How well do first-principles methods describe C7H11N3O2S (P-1)?

Volume. Calculations give 8.89 Å³/atom with r2SCAN+rVV10. In the lab it is 9.69 Å³/atom (273 K, diffraction).